Computed values

Compound	Symmetry	System	Functional	Remark	Result	observed
In4SiO8	C2/m	-	PBEsol	-	electron effective mass 0.23 m_e	-
SnZn2SeS2	C2/m	on the lattice of SnNi2SeS2	HSEsol+SOC	-	calculated band gap 0.00 eV	-
tetragonal Be₂CuGaTe₄	No. 121	-	PBEsol	-	elastic constant C13 43.67 GPa; elastic constant C33 88.51 GPa; elastic constant C44 41.82 GPa; Poisson's ratio (Hill average) 0.266; longitudinal speed of sound in a polycrystal 4.247 km/s; transverse speed of sound in a polycrystal 2.397 km/s	-
orthorhombic HfIrAg	No. 63	-	r2SCAN	-	density of states within about 0.2 eV of the Fermi level 0.389 states/eV per atom; shear modulus (Hill average) 55.05 GPa; Young's modulus (Hill average) 149.7 GPa; Poisson's ratio (Hill average) 0.360; longitudinal speed of sound in a polycrystal 4.086 km/s; transverse speed of sound in a polycrystal 1.913 km/s	-
Bi3ScS3Te3	Pm	-	rev-vdW-DF2	-	volume 29.2 Å³/atom	-
ScTiNi	Pnma	-	SevenNet-l3i5 (machine-learned potential)	doubtful: it relaxed to a cell whose proportions differ from the given one's by over 8%	lowest optical phonon at the zone centre (negative if imaginary) 94.75 cm⁻¹	-
rhombohedral Sn₄SO₇	No. 146	-	PBEsol	-	density 7.119 g/cm³; mean distance to the nearest neighbour 2.118 Å; lattice constant a 7.577 Å; lattice constant c 8.711 Å; mean distance from the Sn site to its 7 nearest neighbours 2.244 Å	-
monoclinic Mg₃Y₄Co₂	No. 10	-0.75% uniaxial strain along [100]	SevenNet-0 (machine-learned potential)	-	energy relative to the unstrained cell 0.168 meV/atom; uniaxial stress, positive in tension -0.319 GPa	-
hexagonal LuHI₂	No. 194	-	HSE12s	-	electron effective mass 0.57 m_e	-
rhombohedral Hf₂GaC	No. 160	at 8 GPa	r2SCAN	doubtful: the average over energy may be far from the value at the Fermi level itself, and can even change the other way	density of states within about 0.2 eV of the Fermi level 0.245 states/eV per atom	-
CaMn2Sb2	P-3m1	on the lattice of CaMn2Bi2	HSE06	-	magnetic moment 1.99 μB/atom	-
TiSnTeS₃	-	2D form	LDA	doubtful	work function 5.92 eV	-
tetragonal VGe₂	No. 139	-	r2SCAN	-	formation energy -0.09 eV/atom	-
cubic CrIr₃	No. 221	-	TPSS	-	density of states within about 0.2 eV of the Fermi level 0.707 states/eV per atom; mean Fermi velocity 5.782 10⁵ m/s; spin polarisation near the Fermi level 42.21 %; largest spin moment on one atom 1.826 μB	-
SrPbO3	Pm-3m	-	HSE06	-	calculated band gap 0.00 eV	SrPbO3 (Pnma): band gap 1.76 eV (optical)
Mg2LaTaO6	R-3	-	PBEsol	-	onset of strong absorption (10 per μm) 4.441 eV; reflectance at 589 nm 13.32 %; refractive index at 589 nm 2.150; extinction coefficient at 589 nm 0.000; refractive index at 193 nm 2.007; extinction coefficient at 193 nm 1.188	-
trigonal Cr₅Si	No. 164	on the lattice of Fe5Si	PBEsol+DMFT	-	largest lasting moment of a d shell in the paramagnet 0.433 μB; largest instantaneous moment of a d shell 2.029 μB; mass enhancement of the quasiparticles 1.381	-
tetragonal PbHgSeTe	No. 99	-	r2SCAN	doubtful	density of states within about 0.2 eV of the Fermi level 0.415 states/eV per atom	-
hexagonal CaAuBi	No. 194	at 2 GPa	WC	-	volume 25.4 Å³/atom	CaAuBi (F-43m) at ambient pressure: volume 26.80 Å³/atom (diffraction)
tetragonal Ti₄RuRh	No. 123	-	HSE06	-	density of states within about 0.2 eV of the Fermi level 0.477 states/eV per atom	-
orthorhombic ordered InAs₀.₄Sb₀.₆	No. 71	-	GAM	-	calculated band gap 0.00 eV	InAs0.4Sb0.6 (alloy, F-43m): optical gap 0.1 eV (298 K, approximate composition of gap minimum; may be raised by Moss-Burstein shift, optical absorption)
trigonal BaCo₂F₆	No. 162	-	r2SCAN	-	reflectance at 589 nm 3.442 %; refractive index at 589 nm 1.447; extinction coefficient at 589 nm 0.081; refractive index at 193 nm 1.683; extinction coefficient at 193 nm 0.125	-
BAs	P42/mnm	-	HSE06	-	electron effective mass 0.35 m_e	-
Au5AgSb	P4/mmm	-	SCAN+rVV10	-	formation energy 0.00 eV/atom	-
Ti5GeSi2	I4/mcm	-	rMS-RPBEl	-	density of states within about 0.4 eV of the Fermi level 1.003 states/eV per atom	-
orthorhombic ordered W₃Se₀.₅S₁.₅	No. 38	-	SCAN	doubtful: it includes the strain energy of another functional's geometry	formation energy 0.09 eV/atom	-
cubic PtCu₃	No. 221	+2% biaxial strain in the (110) plane	HSE06	doubtful	mean Fermi velocity 8.766 10⁵ m/s	-
tetragonal Ti₂Co₄GaAl	No. 123	P4/mmm order with 33% unlike pairs	r2SCAN	-	lattice constant a 4.170 Å; lattice constant c 5.582 Å; density 7.324 g/cm³; mean distance to the nearest neighbour 2.509 Å	-
monoclinic CAsF₅N₂OSe₂	No. 14	on the lattice of CAsF5N2OS2	N12	-	calculated band gap 2.34 eV	-
InTe	Fm-3m	-	rSCAN	-	volume 30.2 Å³/atom	volume 29.22 Å³/atom (diffraction)
Hf2Zr4FeSn2	Amm2	-	MS-PBEl	-	formation energy -0.39 eV/atom	-
orthorhombic TiTaPt₂AlCu₃	No. 25	-3% biaxial strain in the (001) plane, other dimensions held	r2SCAN	-	mean distance to the nearest neighbour 2.559 Å; shortest distance from Al to its first shell of neighbours 2.534 Å; longest distance from Al to its first shell of neighbours 2.747 Å	-